| Compound | Space group | Case | Theory | Remark | Result | observed |
|---|---|---|---|---|---|---|
| FeCo5 | Cm | +5.4% shear strain between [001] and [010] | DFT-PBEsol | - | mean distance to the nearest neighbour 2.400 Å; shortest distance from Fe to its first shell of neighbours 2.408 Å; longest distance from Fe to its first shell of neighbours 2.541 Å | - |
| HfTi3Si3Ge | Pm | - | DFT (LDA) | - | formation energy -0.82 eV per atom | - |
| orthorhombic Co2CS | Pmn2_1 | -0.5% (010) biaxial strain | DFT-PBE | - | volume 11.1 Å³ per atom | - |
| rhombohedral BiInSe2Te | R3m | - | PET-OMAD-S+D3(BJ) (machine-learned potential) | - | shear modulus (Hill average) 27.77 GPa; Young's modulus (Hill average) 71.04 GPa; elastic constant C11 99.36 GPa; elastic constant C12 39.26 GPa; elastic constant C13 33.76 GPa; elastic constant C33 75.25 GPa | - |
| orthorhombic W3MoS8 | Imm2 | under +1.5% shear between [100] and [010] | PET-MAD-S 1.6+D3(BJ) (machine-learned potential) | - | energy relative to the unstrained cell 0.197 meV/atom; shear stress 0.229 GPa | - |
| tetragonal Ba2FeNbO6 | P4/mmm | - | DFT (LDA) | not the ground state | magnetic moment 0.39 μB per atom | - |
| CsAgPb2Br6 | P4/mmm | - | DFT-PBEsol | - | hole mass (harmonic mean over directions) 0.367 m_e | - |
| IrGa3 | P42/mnm | - | DFT-r2SCAN | - | computed band gap 0.18 eV | - |
| rhombohedral PtNi4 | R-3m | +2% (0001) biaxial strain | PW91 | - | density of states within about 0.2 eV of the Fermi level 1.676 states/eV per atom; spin polarisation near the Fermi level -77.53 %; largest spin moment on one atom 0.747 μB | - |
| tetragonal PbFBr | P4/nmm | - | DFT-PBE | - | density 7.067 g/cm³; mean distance to the nearest neighbour 2.784 Å; lattice constant a 4.156 Å; lattice constant c 8.330 Å; mean distance from the Br site to its 13 nearest neighbours 3.602 Å | a = 4.18, c = 7.59 Å |
| YbNbO4 | Cmmm | - | MACE-MPA-0 (machine-learned potential) | without LO-TO splitting | highest zone-center phonon 659 cm⁻¹ | - |
| rhombohedral PbSiC2 | R3m | - | DFT-PBEsol | - | computed band gap 0.53 eV | - |
| Heusler Co2FeGa | - | - | DFT-PBEsol | - | bulk modulus 217 GPa | - |
| monoclinic NbO2 | C2/m | - | AM05 | doubtful: it includes the strain energy of another functional's geometry | formation energy -2.48 eV per atom | NbO2 (I41/a): formation enthalpy -798.15 kJ/mol (298 K) |
| VPt2Se6 | P-3m1 | - | rev-vdW-DF2 | - | formation energy -0.45 eV per atom | - |
| rhombohedral Sb2S3 | R-3m | - | SevenNet-0+D3(BJ) (machine-learned potential) | - | shear modulus (Hill average) 13.89 GPa; Young's modulus (Hill average) 37.80 GPa; elastic constant C11 65.59 GPa; elastic constant C12 37.05 GPa; elastic constant C13 34.46 GPa; elastic constant C33 62.77 GPa | - |
| trigonal LiSbSe2 | P3m1 | - | DFT-PBE | - | volume 29.9 Å³ per atom | - |
| GaBSF4 | F-43m | - | DFT-PBEsol | - | computed band gap 0.00 eV | - |
| cubic Pd | Fm-3m | - | DFT-PBE | - | elastic constant C44 61.79 GPa; Poisson's ratio (Hill average) 0.385; longitudinal speed of sound in a polycrystal 4.412 km/s; transverse speed of sound in a polycrystal 1.909 km/s; elastic Debye temperature 258.7 K | C44 71.7 GPa (single crystal), Poisson's ratio 0.39 (polycrystal, 295 K), longitudinal speed of sound 4.599 km/s (298 K, quasi-isotropic), transverse speed of sound 1.958 km/s (298 K, quasi-isotropic), Debye temperature 274 K (fcc) |
| monoclinic Bi4AsO4I | C2/m | uniaxially strained by -0.75% along [001] | DFT-r2SCAN | - | lattice constant a 13.03 Å; lattice constant b 3.925 Å; lattice constant c 8.192 Å; density 9.022 g/cm³; mean distance to the nearest neighbour 2.425 Å; shortest distance from Bi to its first shell of neighbours 2.196 Å | - |
| cubic Cs2RbAsBr6 | Fm-3m | +1.5% biaxial (001) strain at constant perpendicular cell length | DFT-PBE | - | computed band gap 2.88 eV | - |
| rock-salt NaI | - | +0.8% (110) biaxial strain | PW91 | - | volume 35.1 Å³ per atom | unstrained NaI (Fm-3m): volume 33.90 Å³/atom (diffraction) |
| Ba2TiSnO6 | Fm-3m | - | AM05 | - | formation energy -2.74 eV per atom | - |
| hexagonal MoP | P6_3/mmc | - | DFT-PBE | - | formation energy -0.62 eV per atom | - |